| Formula | Space group | Functional | Result | measured |
|---|---|---|---|---|
| Ag2FeF5 | Immm, No. 71 | HSE06 | calculated E_g^dir 3.48 eV | - |
| KSbSiS4 | P21/c, No. 14 | r²SCAN+rVV10 | calculated E_g^dir 2.40 eV; calculated E_g^SOC 2.23 eV | - |
| CaAl2Te4 | P4/nbm, No. 125 | GW (G0W0 from r²SCAN) | calculated E_g^dir 2.59 eV; VBM quasiparticle weight Z 0.78; quasiparticle weight at the conduction band minimum 0.79; calculated E_g^SOC 2.39 eV; calculated minimum vertical band gap in the presence of SOC 2.39 eV | - |
| C10H8CoN14 | C2/c, No. 15 | HSE06 | calculated E_g^dir 3.50 eV | - |
| Tl3ScPu2S6 | C2/m | HSE06 | calculated E_g^dir 2.23 eV | - |
| AgFeCr4Se8 | F-43m, No. 216 | HSE06 | calculated E_g^dir 1.33 eV | - |
| BaMg2Cl6 | P-31m, No. 162 | HSE06 | calculated E_g^dir 7.00 eV; calculated E_g^SOC 6.95 eV | - |
| Ba2Ti3S8 | C2/m, No. 12 | HSE06 | calculated E_g^dir 1.58 eV; calculated E_g^SOC 1.57 eV | - |
| Re3Se4Cl | P-1, No. 2 | HSE06 | calculated E_g^dir 1.91 eV; calculated E_g^SOC 1.61 eV; calculated minimum vertical band gap in the presence of SOC 1.81 eV | band gap = 1.58 eV (electronic gap, exfoliated multilayer flakes) |
| RbK4CuAs2 | P63/mmc, No. 194 | HSE06 | calculated E_g^dir 1.06 eV; calculated E_g^SOC 1.00 eV | - |
| C12H14CuN4O4 | Fdd2, No. 43 | r²SCAN+rVV10 | calculated E_g^dir 1.93 eV | - |
| Tl3Ce3TiS8 | R-3m, No. 166 | HSE06 | calculated E_g^dir 1.30 eV | - |
| BaZrS3 | Cc, No. 9 | HSE06 | calculated E_g^dir 1.00 eV; calculated E_g^SOC 0.94 eV | BaZrS3 (Pnma): band gap = 1.92 eV (single crystal, 295 K, band-to-band photoluminescence); BaZrS3 (distorted perovskite, Pnma): band gap = 1.81 eV (ceramic, 300 K, photoluminescence) |
| NaLiCeCl6 | P-31c, No. 163 | HSE06 | calculated E_g^dir 3.18 eV; calculated E_g^SOC 3.09 eV | - |
| CsRbC2 | Pnma | HSE06 | calculated E_g^dir 4.68 eV; calculated E_g^SOC 4.65 eV | - |
| Li2MnS2 | Ibam, No. 72 | HSE06 | calculated E_g^dir 3.92 eV | - |